At the r²SCAN level, ordered Mg₀.₅Hg₀.₅S (space group #115) (+2% biaxial strain parallel to (001), zero out-of-plane strain) shows a hole effective mass (harmonic mean over directions) of 0.412 m_0, a total energy per atom referenced to zero strain of 7.233 meV atom⁻¹ and an average in-plane normal stress (+ tensile, − compressive) of 2.373 GPa.
According to r²SCAN, CdCSe₃ (space group #167) (remark: doubtful) has a hole effective mass (harmonic mean over directions) of 0.750 m_0.
According to GGA-PBEsol, antifluorite Li2Te (space group Fm-3m) (+2.4% uniaxial strain along [111]) has a hole effective mass (harmonic mean over directions) of 0.455 m_0, a total energy per atom referenced to zero strain of 1.997 meV atom⁻¹ and a uniaxial normal stress (compression negative) of 1.186 GPa.
According to MS2, CaZn₃O₄ (space group #215) has a hole effective mass (harmonic mean over directions) of 0.851 m_0.
At the GGA-PBEsol level, Al₃PSb₂ (space group #156) (remark: doubtful: the gap is so narrow that the bands may be inverted) shows a hole effective mass (harmonic mean over directions) of 0.205 m_0.
In the lab, unstrained ZnS (zincblende, F-43m) shows a hole mass of 0.59 m_e (300 K). At the r2SCAN+D3(BJ) level, zinc-blende ZnS (space group #216) (+1.6% (001) biaxial strain) shows a hole effective mass (harmonic mean over directions) of 0.397 m_0, a total energy per atom referenced to zero strain of 2.669 meV atom⁻¹ and an average in-plane normal stress (+ tensile, − compressive) of 1.439 GPa.
Experiment gives LuPO4 (I41/amd) a shear modulus of 73.3 GPa (Hill average of elastic constants measured by Brillouin scattering), a Young's modulus of 192.1 GPa (Hill average of elastic constants measured by Brillouin scattering), a C11 of 320 GPa (Brillouin scattering), a C12 of 36 GPa (Brillouin scattering) and a C13 of 115 GPa (Brillouin scattering). According to GGA-PBEsol, zircon-type LuPO₄ has a hole effective mass (harmonic mean over directions) of 2.981 m_0, a Voigt–Reuss–Hill shear modulus of 72.14 GPa, a modulus of elasticity (Hill average) of 187.7 GPa, an elastic stiffness constant C11 of 294.4 GPa, an elastic stiffness constant C12 of 33.21 GPa and an elastic stiffness constant C13 of 104.2 GPa.
According to GLLB-SC, Ga2AlAs3 (space group I-4m2) has a hole effective mass (harmonic mean over directions) of 0.170 m_0.
Experiment gives unstrained PbTiO3 (P4mm) a Young's modulus of 81 GPa (298 K). Experiment gives unstrained PbTiO3 (perovskite, P4mm) a C11 of 235 GPa (300 K, Brillouin scattering). Experiment gives unstrained PbTiO3 (tetragonal, P4mm) a C12 of 90 GPa. At the GGA-PBEsol level, tetragonal PbTiO₃ (+1% (001) biaxial strain) shows a hole effective mass (harmonic mean over directions) of 0.479 m_0, a Voigt–Reuss–Hill shear modulus of 49.38 GPa, a modulus of elasticity (Hill average) of 124.6 GPa, an elastic stiffness constant C11 of 242.8 GPa and an elastic stiffness constant C12 of 99.71 GPa.
According to GGA-PBEsol, rock-salt MgSe (space group #225) (uniaxially strained by +1.5% along [110]) has a hole effective mass (harmonic mean over directions) of 0.335 m_0, a Voigt–Reuss–Hill shear modulus of 43.31 GPa, a modulus of elasticity (Hill average) of 105.7 GPa, a total energy per atom referenced to zero strain of 1.438 meV atom⁻¹ and a uniaxial normal stress (compression negative) of 1.493 GPa.
At the LDA (VWN) level, half-Heusler ScNiSb (space group #216) (P = 10 GPa) shows a hole effective mass (harmonic mean over directions) of 0.379 m_0.
According to PBEsol+U, LaYCu₂O₄ (space group #10) (remark: doubtful) has a hole effective mass (harmonic mean over directions) of 1.266 m_0.
According to rev-vdW-DF2, CaAlSiH (space group #156) has a hole effective mass (harmonic mean over directions) of 0.317 m_0.
At the DFT-LDA level, ordered LiI₀.₂₅Br₀.₇₅ (space group #221) (remark: doubtful) shows a hole effective mass (harmonic mean over directions) of 0.625 m_0.
At the r²SCAN level, AlBP₂ (space group #156) (+1% biaxial strain parallel to (11-20), zero out-of-plane strain) shows a hole effective mass (harmonic mean over directions) of 0.408 m_0.
At the GGA-PBE level, cubic perovskite CsCaF₃ (space group #221) (remark: doubtful) shows a hole effective mass (harmonic mean over directions) of 3.654 m_0.
At the r²SCAN level, Mg8Sn3Si (space group Pm-3m) (remark: doubtful: the gap is so narrow that the bands may be inverted) shows a hole effective mass (harmonic mean over directions) of 0.191 m_0.
According to GGA-PBEsol, AlB₂N₂P (space group #119) has a hole effective mass (harmonic mean over directions) of 0.371 m_0, a Voigt–Reuss–Hill shear modulus of 166.8 GPa, a modulus of elasticity (Hill average) of 398.1 GPa, an elastic stiffness constant C11 of 471.3 GPa and an elastic stiffness constant C12 of 32.12 GPa.
At the RPBE level, FeSeS (space group #10) ((1+1) SL) shows a hole effective mass (harmonic mean over directions) of 0.716 m_0.
According to GGA-PBEsol, cristobalite-type BPO₄ (space group #82) (P = 4.5 GPa) (remark: doubtful) has a hole effective mass (harmonic mean over directions) of 2.121 m_0.
At the TPSS level, c-BN (uniaxially strained by -1.2% along [110]) shows a hole effective mass (harmonic mean over directions) of 0.541 m_0, a total energy per atom referenced to zero strain of 2.530 meV atom⁻¹ and a uniaxial normal stress (compression negative) of -11.02 GPa.
At the GGA-PBEsol level, HfSiC₂ (space group #156) (+0.8% (0001) biaxial strain) (remark: doubtful) shows a hole effective mass (harmonic mean over directions) of 1.673 m_0.
At the WC level, K3AuO (space group Pm-3m) (-1.5% biaxial strain in the (001) plane) (remark: doubtful) shows a hole effective mass (harmonic mean over directions) of 1.898 m_0.
According to GGA-PBE, LiInO2 (space group I41/amd) (+1% biaxial strain in the (001) plane) has a hole effective mass (harmonic mean over directions) of 1.198 m_0.
According to MS2, calcite (CaCO₃) has a hole effective mass (harmonic mean over directions) of 2.713 m_0.
According to GGA-PBEsol, ordered In₀.₅Ga₀.₅N (space group #166) (remark: doubtful) has a hole effective mass (harmonic mean over directions) of 0.600 m_0.
According to mBJ, ZnGeN₂ (space group #166) has a hole effective mass (harmonic mean over directions) of 0.715 m_0.
At the GGA-PBE level, ordered CsI₀.₂₅Cl₀.₇₅ (space group #229) shows a hole effective mass (harmonic mean over directions) of 0.949 m_0, a Voigt–Reuss–Hill shear modulus of 8.88 GPa, a modulus of elasticity (Hill average) of 22.93 GPa, a mixing enthalpy with respect to Pm-3m CsCl and Pm-3m CsI of 43.04 meV atom⁻¹, a Hill-averaged Poisson ratio of 0.291 and an aggregate compressional wave velocity VP of 2.713 km s⁻¹.
According to DFT-LDA, Li2CN2 (space group I4/mmm) has a hole effective mass (harmonic mean over directions) of 1.046 m_0.
According to RPBE, ordered CaMo₀.₅W₀.₅O₄ (space group #82) (remark: doubtful) has a hole effective mass (harmonic mean over directions) of 2.165 m_0.
According to GGA-PBE, BeCdZnTe3 (space group P3m1) has a hole effective mass (harmonic mean over directions) of 0.256 m_0, a Voigt–Reuss–Hill shear modulus of 21.01 GPa, a modulus of elasticity (Hill average) of 54.29 GPa, an elastic stiffness constant C11 of 71.34 GPa and an elastic stiffness constant C12 of 27.60 GPa.
According to GGA-PBE, ordered Ga₀.₅Al₀.₅N (space group #160) (+1.6% (0001) biaxial strain) has a hole effective mass (harmonic mean over directions) of 0.476 m_0.